LuGaO3 (space group C2/m), (001) surface, 6.0 Å film / MACE-MPA-0 (machine-learned potential) / γ_surf 1.3 J/m2
InGaSe2 (space group R3m), sheet, 1 layer / PBE0@PBE / theoretical direct gap E_g,dir 3.124 eV
VPt3Se8 (space group P-3m1), 2D slab, 1 layer / PBE+D3(BJ) / nearest-neighbor distance averaged over all atoms 2.514 Å / height difference Δz between the highest and lowest atoms 2.818 Å / a 7.267 Å
O3-NaTiO2 / PBE / N(E) within ~0.4 eV of E_F 0.488 states/eV per atom / spin polarisation near the Fermi level 20.17 % / maximum local spin moment 0.387 μ_B
Ni3Sn4 (space group C2/m) / PBE / formation energy per atom -0.2 eV/atom; vs lab value: formation enthalpy = -168 kJ/mol (solution calorimetry in liquid tin)
lanthanum yttriate(11-20) surface (space group P-3m1), 5.6 Å film / LDA (remark: doubtful: the cell's symmetry or starting geometry may have kept it from a lower structure) / γ_surf 1.4 J/m2
fcc palladium, neutral N interstitial defect, 27-atom cell / PBE (remark: doubtful) / N(E) within ~0.4 eV of E_F 1.401 states/eV per atom
FeNiB(010) surface (space group Ima2), 5.0 Å film / MACE-MPA-0 (machine-learned potential) / γ_surf 2.9 J/m2
Ta3NbC3 (space group R3m) / PBEsol / a 3.109 Å / cell parameter along the c axis 30.48 Å
CuAu-I ordered In0.5Ga0.5As, neutral Li interstitial defect, 32-atom cell, from the pure elements / PBEsol (remark: doubtful) / defect formation enthalpy ΔH_f -0.1 eV
Al3N2As (space group Cm), substitutional S on the As site, 1 in 5 / PBE / a 5.810 Å / unit-cell parameter b 10.28 Å / cell parameter along the c axis 3.361 Å / mean dopant-site bond length (CN = 4) 2.380 Å / relative change in mean atomic volume -0.575 %
4H diamond (carbon) (space group P63/mmc), (0001) slab, 4.1 Å film, hydrogen-capped / MACE-MPA-0 (machine-learned potential) / surface energy referenced to the bulk and molecular H2 -1.646 J/m2
YInN2 (space group I41/amd), (001) surface, 11.6 Å film / LDA (remark: doubtful: the gap is so narrow that the bands may be crossed or inverted) / theoretical VBM–CBM gap 0.1 eV
zinc-blende Si0.5Ge0.5 (space group F-43m) / GFN1-xTB (tight binding) / alloy formation energy referenced to the Fd-3m phases of silicon and germanium -50.91 meV atom⁻¹
WMo5(100) surface (space group C2/m), 15.4 Å film / rev-vdW-DF2 / vacuum work function 4.4 eV
CuAu-I-type GaSb0.5As0.5, neutral interstitial Sb, 32-atom cell / PBE / largest displacement magnitude among host-lattice atoms 1.506 Å